DFT results

Formula, Symmetry, Case, lab value, Theory, V/N [Å³/atom]
pyrochlore Sn2Ta2O7, -, -, volume 13.04 Å³/atom (diffraction), PBE, 14.0
PtHf3C3Sn, P3m1, at 6 GPa, -, PBEsol, 16.6
Rb2S3, Cmc2_1, under biaxial strain of -0.5% in the (100) plane, unstrained Rb2S3 (Cmc21): volume 30.28 Å³/atom (diffraction), PBE, 31.9
Zr2GaSi3, C2/m, -, -, PBE, 17.2
In3Al3NSb5, Pm, -, -, PET-OMAD-S (machine-learned potential), 27.3
AgCuIn2Se4, Aem2, -, -, PBEsol, 26.4
rock-salt VN, Fm-3m, -, "volume 8.82 Å³/atom (293 K, diffraction)", MS2, 8.6
Si3GeN4SeO, P1, under biaxial strain of -0.75% in the (100) plane, -, r²SCAN, 12.9
CoNi2Al, R-3m, -, -, PBE, 11.7
ordered Mg0.5Hg0.5Cl2, P-4m2, -, -, PBE+D3, 27.1
ordered Zr0.5Ti0.5Si2, Amm2, +1% axial strain in the [010] direction, -, PBE, 15.7
cristobalite-like GeSe2, I-42d, -, -, rVV10, 27.6
MgLuIn3Zn3, P-4m2, -, -, PET-OMat-S (machine-learned potential), 20.8
In2BiSe4, P4/nnc, -, -, r²SCAN, 31.3
Nb5MoC3N3, P3m1, -, -, PET-MAD-S 1.6 (machine-learned potential), 10.9
Zr2Tl3Al3, P-4m2, -, -, PBE, 21.0
InB2Sb3, P3m1, -, -, PET-OMAD-S (machine-learned potential), 22.2
CuSbS2, Pnma, -0.5% axial strain in the [001] direction, unstrained CuSbS2 (Pnma): volume 20.69 Å³/atom (diffraction), PBEsol, 20.0
WReO6, Pmma, -, -, r²SCAN, 13.4
Hg2Zn2S3Se, P3m1, -, -, revPBE+D3(BJ), 23.0
Ge2V2O5, P-3m1, -, -, rev-vdW-DF2, 12.0
InGa3As2Sb2, Pm, under biaxial strain of -2% in the (001) plane, -, PBE, 27.7
HgGeO3, R32, at 3 GPa, -, PET-OMat-S (machine-learned potential), 12.0
scheelite-type HfGeO4, -, -, volume 10.34 Å³/atom (diffraction), PBE, 10.6